Calculated properties

Formula; Space group; Case; Method; Remark; Result; measured
yellow-phase PbCsI3(010) surface; -; 7.1 Å thin film; revPBE; -; E_vac − E_CBM 3.09 eV; -
AlAu; -; thin (100)-oriented layer, ~13 Å thick; PBEsol; -; near-Fermi-level density of states (DOS, window half-width ≈ 0.2 eV) 0.273 states/eV per atom; -
MgSO4; Cmcm; point defect Cu_Mg, 16.7% Cu doping; PBE; -; "total spin moment ms of the cell 1 μB; largest on-site spin moment 0.646 μB"; -
MoP2; Cmc21; (010) surface, 16.7 Å film; vdW-DF2; doubtful: it includes the strain energy of another functional's geometry; surface energy 0.99 J/m²; -
L11 NiCu; R-3m; (11-20) surface, 3.7 Å film; PBEsol; -; net magnetic moment μ 0.22 μB/atom; -
L12-ordered PtFe3; -; -; r2SCAN; -; net magnetic moment μ 2.36 μB/atom; saturation moment per atom 2.2 μB (Cu3Au (L1_2) type, ordered, extrapolated to 0 K, magnetization)
SiGe2N4; P21/m; point defect Va_Ge^0 (site 1 of 2), 28 atoms per supercell; PBEsol; -; "average outward movement of the atoms coordinating the defect site 0.065 Å; max. displacement of host atoms 0.191 Å"; -
δ-MoN; P63mc; point defect C_N (site 2 of 2), site fraction 1/16; PBE; -; ΔE_sub 0.82 eV; -
FeB-type NiY(001) surface; -; 8.1 Å thin film; PBE; -; work function 3.08 eV; -
hcp Li(0001) surface; P63/mmc; 7.6 Å thin film; RPBE; -; work function 2.77 eV; Li (Im-3m): work function 2.9 eV
Sn2ZnNi; -; thin (10-10)-oriented layer, ~7 Å thick; PBEsol; -; "unit-cell edge length a 4.165 Å; cell parameter along the b axis 4.973 Å; mean nearest-neighbour (NN) spacing 2.518 Å; thickness d from the bottommost to the topmost atom 5.583 Å"; -
Ni2Pt; P-3m1; point defect Ni_Pt^0, 27-site supercell, μ_Pt at the Pt-rich limit; PET-OMat-S (machine-learned potential); -; formation energy 0.03 eV; -
NiCeAs; P63/mmc; point defect Va_Ni^0, 24 atoms per supercell; PBE; -; "total spin moment ms of the cell 6.907 μB; largest on-site spin moment 0.682 μB"; -
PtHfS4; P2/m; two-dimensional (2D) nanosheet, number of layers: 1; HSE06; doubtful: the cell's symmetry or starting geometry may have kept it from a lower structure; VBM depth below vacuum 6.51 eV; -
TiWO4; Pnc2; point defect Va_O^0 (next to 1 Ti and 2 W), 24 atoms per supercell; PBEsol; -; "average outward movement of the atoms coordinating the defect site -0.115 Å; max. displacement of host atoms 0.299 Å"; -
Au2O3; Fdd2; (010) surface, 12.8 Å film; HSE06@PBE; -; E_vac − E_CBM 6.21 eV; -
ordered Sn0.5Ge0.5S; Pmc21; two-dimensional (2D) nanosheet, layer count 2; rVV10; -; "mean nearest-neighbour (NN) spacing 2.528 Å; thickness d from the bottommost to the topmost atom 8.336 Å; mean layer spacing 5.550 Å"; -
Cu2SrO3; Pmmn; -; MACE-MPA-0 (machine-learned potential); -; volume per atom 13.7 Å³ per atom; -
CuSnO2; Cm; two-dimensional (2D) nanosheet, number of layers: 1; MACE-MPA-0 (machine-learned potential); doubtful: it includes the strain energy of another functional's geometry; cleavage energy Ecl 0.26 J/m²; -
α-SnO; P4/nmm; two-dimensional (2D) nanosheet, number of layers: 1; PBE+D3; -; theoretical smallest direct gap 3.107 eV; bulk SnO (P4/nmm): smallest direct gap 2.27 eV
In2AlPAs2; Cm; neutral As-on-Al antisite, 30-atom cell; PBEsol; -; "average outward movement of the atoms coordinating the defect site 0.109 Å; max. displacement of host atoms 0.254 Å"; -
SnO2(0001) surface; P3221; 8.5 Å thin film; PBE; -; VBM depth below vacuum 7.49 eV; SnO2 (P42/mnm): ionisation energy 8.6 eV
Ni2Y2SiTe(11-20) surface; R3m; 8.6 Å thin film; LDA; -; VBM depth below vacuum 3.49 eV; -
Al6AsP2Sb3; Cm; -; PBEsol; -; electron effective mass m* 0.14 m0; -